Ag3Cl2At (Imm2)
functional: LDA (VWN)
mean electron effective mass: 0.15 electron masses

Ca₂PdPtN₂ (#47)
functional: HSE06
computed band gap: 0.00 eV

W₂Ru₃Cu₃ (#38)
functional: r²SCAN
formation energy: 0.15 eV per atom

Cs₂GeP₂ (#72), -3.6% (100) biaxial strain, out-of-plane dimension fixed
functional: HSE06
computed smallest direct gap: 2.420 eV
energy relative to the unstrained cell: 18.31 meV/atom
mean in-plane stress, positive in tension: -2.535 GPa

TaCo₂B₂ (#139), (110) biaxial strain, ε = -1.5%
functional: HSE06
density of states within about 0.2 eV of the Fermi level: 0.318 states/eV per atom
energy relative to the unstrained cell: 10.08 meV/atom
mean in-plane stress, positive in tension: -11.81 GPa

FeGaAl (#107)
functional: PBEsol+DMFT
largest lasting moment of a d shell in the paramagnet: 0.186 μB
largest instantaneous moment of a d shell: 1.656 μB
mass enhancement of the quasiparticles: 1.468

Al₃NAs₂ (#119), uniaxial strain ε = -0.75% along [110]
functional: M06-SX
computed band gap: 1.12 eV

Cd₈S₆SeTe (#160), uniaxial strain ε = +2% along [0001]
functional: HSE06
volume: 27.2 Å³ per atom

MgLaNi2Ge2 (P-3m1)
functional: r²SCAN
formation energy: -0.61 eV per atom

NiIr7 (Fm-3m)
functional: PET-OMat-S (machine-learned potential)
shear modulus (Hill average): 175.3 GPa
Young's modulus (Hill average): 442.3 GPa
elastic constant C11: 490.5 GPa
elastic constant C12: 218.7 GPa
elastic constant C44: 207.8 GPa
Poisson's ratio (Hill average): 0.262

NiAs-type niobium(II) sulfide, uniaxial strain ε = -1% along [11̄00]
functional: HISS
density of states within about 0.2 eV of the Fermi level: 0.479 states/eV per atom
mean Fermi velocity: 7.637 10⁵ m/s
energy relative to the unstrained cell: 0.975 meV/atom
uniaxial stress, positive in tension: -2.268 GPa

Hf₂N₂S (#194)
functional: r²SCAN
computed smallest direct gap: 2.329 eV

hcp elemental iron, [0001]–[11̄00] shear strain: +0.75%
functional: r²SCAN
remark: without LO-TO splitting
highest zone-center phonon frequency: 338 cm⁻¹

Zr₂GaAl₃ (#166)
functional: r²SCAN
formation energy: -0.62 eV per atom

ZrNiCuAl (P-3m1)
functional: LDA
density of states within about 0.2 eV of the Fermi level: 0.530 states/eV per atom

TiPdGe (#62)
functional: r²SCAN
elastic Debye temperature: 408.1 K

Sc₄PSe₃ (#221)
functional: PET-OMAD-S (machine-learned potential)
volume: 19.2 Å³ per atom

Ag2InGaTe4 (I-42m)
functional: HSE06
computed smallest direct gap: 0.621 eV
hole mass (harmonic mean over directions): 0.173 m_e
expt.: AgGa0.5In0.5Te2 (alloy, I-42d): band gap 1.12 eV (film, 295 K, optical absorption edge)

Al₂NP (#8), uniaxial strain ε = -1% along [100]
functional: r²SCAN
computed band gap: 0.53 eV

Zr₄PdAg (#65)
functional: HSE06
remark: without LO-TO splitting
highest zone-center phonon frequency: 228 cm⁻¹

SrYZn4 (Immm)
functional: PBEsol
elastic Debye temperature: 262.6 K

Ca₃PbS₄ (#123), external pressure of 4 GPa
functional: PBEsol
volume: 22.0 Å³ per atom

MgCd3Se3S (R3m)
functional: r²SCAN
mean electronic relative permittivity: 5.564
long-wavelength refractive index (mean over directions): 2.359

La₄Zn₄As₃P (#44)
functional: LDA
remark: doubtful: it includes the strain energy of another functional's geometry
energy of mixing from LaZnAs and LaZnP in the P63/mmc structure: 3.371 meV/atom